[BEEF-vdW] Fe3Co in Immm, orthorhombic, biaxially strained by +4.5% in the (010) plane: magnetization M = 2.41 μB/atom; vs experiment: unstrained Fe3Co (phase not stated): saturation moment per atom 2.5 μB (approximate peak value of Fe-Co alloys near this composition)
[OFR2] VAu2 in P6/mmm, on the lattice of NbAu2 (remark: doubtful: a missing or small moment may come from starting with too little spin, or none): magnetization M = 0.00 μB/atom
[BEEF-vdW] UPdAl in P-62m, hexagonal: magnetization M = 0.82 μB/atom
[optPBE-vdW] GdNiAl4Ge2 in R-3m, rhombohedral: magnetization M = 0.87 μB/atom; vs experiment: saturation moment per atom 0.8413 μB (polycrystal, in a saturating field, 3 K, VSM magnetisation at 80 kOe)